## HfPtZn (Cmcm)
HSE03 results
cell volume per atom: 17.2 Å^3/atom

## CsI$_4$K$_2$Rb (P2/m), at a pressure of 4 GPa
PBEsol results
cell volume per atom: 38.4 Å^3/atom

## Cl$_3$Cs$_2$Tl (Immm), -1.5% equibiaxial strain in (001)
SCAN+rVV10 results
cell volume per atom: 37.5 Å^3/atom

## LaMg6Al2 (P4/mmm)
PBEsol+D3(BJ) results
cell volume per atom: 22.0 Å^3/atom

## Al$_3$AsInSb$_3$ (Cm), at a pressure of 2 GPa
r²SCAN results
cell volume per atom: 28.0 Å^3/atom

## AsB$_3$N$_2$ (I$\bar{4}$m2), at a pressure of 7.5 GPa
PBEsol results
cell volume per atom: 7.9 Å^3/atom

## Hf$_2$OTi$_2$ (P4/mmm), uniaxial [110] strain of +1%
rSCAN results
cell volume per atom: 16.1 Å^3/atom

## BaBi$_2$O$_4$ (C2/m), +1.2% equibiaxial strain in (100)
rVV10 results
cell volume per atom: 20.0 Å^3/atom

## InTaTi$_2$ (P4/mmm)
PET-OMat-S (machine-learned potential) results
cell volume per atom: 18.5 Å^3/atom

## Ag$_2$HgS$_2$Se$_2$Sn (Fmm2), +2.4% equibiaxial strain in (001)
r²SCAN results
cell volume per atom: 26.7 Å^3/atom

## TaNb2Mo2Rh (I4mm), at 16 GPa
PBEsol results
cell volume per atom: 15.2 Å^3/atom

## Ag$_5$Pt (Cmmm)
PET-OMat-S (machine-learned potential) results
cell volume per atom: 17.3 Å^3/atom

## BiCa$_4$ITe$_2$ (I4/mmm)
r²SCAN+D4+SOC results
cell volume per atom: 33.0 Å^3/atom

## Rb4HI3 (Pm-3m)
LDA results
cell volume per atom: 42.5 Å^3/atom

## Ba2HfS4 (I4/mmm)
PBEsol results
cell volume per atom: 26.7 Å^3/atom

## Br$_6$PdRa (R$\bar{3}$m)
r²SCAN results
cell volume per atom: 31.6 Å^3/atom

## Al$_3$Co$_2$ (P$\bar{3}$m1)
HSE06 results
cell volume per atom: 13.2 Å^3/atom

## HfZn (P4/nmm)
HISS results
cell volume per atom: 18.5 Å^3/atom

## GeSi$_4$Sn$_3$ (R3m), -2% equibiaxial strain in (0001)
PBEsol results
cell volume per atom: 24.6 Å^3/atom

## TiSnS3Se (Cm)
r²SCAN+rVV10 results
cell volume per atom: 22.3 Å^3/atom

## Pb4CdS3Se2 (I4mm)
MS0 results
cell volume per atom: 26.6 Å^3/atom

## AgCa$_2$ (I4/mmm)
PBEsol results
cell volume per atom: 29.4 Å^3/atom

## InSe$_2$ (C2/m)
rVV10 results
cell volume per atom: 27.2 Å^3/atom

## PtSiZr (F$\bar{4}$3m)
r²SCAN results
cell volume per atom: 19.0 Å^3/atom
expt.: PtSiZr (Pnma): volume = 16.17 Å³/atom (295 K, diffraction)

## BaAuGaSn2 (I4mm)
MS-B86bl results
cell volume per atom: 26.2 Å^3/atom

## FeKO$_6$Y$_2$ (R$\bar{3}$)
r²SCAN results
cell volume per atom: 13.9 Å^3/atom

## tantalum(II) oxide (R$\bar{3}$m)
TM results
cell volume per atom: 11.0 Å^3/atom
expt.: TaO (Fm-3m): volume = 10.50 Å³/atom (diffraction)

## CuLaSe$_2$ (Pmma)
MS0 results
cell volume per atom: 27.5 Å^3/atom
expt.: CuLaSe2 (P21/c): volume = 23.06 Å³/atom (diffraction)

## MoNbPtTi (F$\bar{4}$3m)
SCAN results
cell volume per atom: 15.9 Å^3/atom

## Pt3RhCu2Al6 (I4mm)
PET-OMat-S (machine-learned potential) results
cell volume per atom: 14.1 Å^3/atom

## AuSnSrZn$_2$ (Imm2)
LDA results
cell volume per atom: 21.1 Å^3/atom

## CaGa$_3$Mg (I$\bar{4}$m2)
MS2 results
cell volume per atom: 20.5 Å^3/atom